Simulation summary

1. B2 ScCd (space group Pm-3m): DFT-r2SCAN E_f -0.33 eV/atom
2. Co₂ZnSi (space group P4/mmm, #123): DFT-r2SCAN E_f -0.27 eV/atom
3. marcasite-type RuAs2 (space group Pnnm): DFT-r2SCAN E_f -0.46 eV/atom
4. Sc₂Mg (space group Cmcm, #63): DFT-r2SCAN E_f -0.02 eV/atom
5. barium sulfate (space group Pnma, #62): DFT-r2SCAN E_f -2.45 eV/atom [lab value: formation enthalpy -1473.2 kJ/mol (298 K)]
6. Cs₅AsS₄F₂ (space group Amm2, #38): r²SCAN+rVV10 E_f -1.63 eV/atom
7. Sc₃S₂ (space group R3̄m, #166): DFT-r2SCAN E_f -1.63 eV/atom
8. half-Heusler ScNiBi (space group F4̄3m, #216): DFT-r2SCAN E_f -0.70 eV/atom
9. lanthanum zirconate pyrochlore: DFT-r2SCAN E_f -3.81 eV/atom [lab value: formation enthalpy -4102 kJ/mol (powder, 298 K, high-temperature oxide melt drop solution calorimetry)]
10. Tm₂IrGa₃ (space group P6₃/mmc, #194): DFT-r2SCAN E_f -0.88 eV/atom
11. YV₂Ga₄ (space group I4/mmm, #139): DFT-r2SCAN E_f -0.51 eV/atom
12. Tc2Si (space group P21/m): DFT-r2SCAN E_f -0.28 eV/atom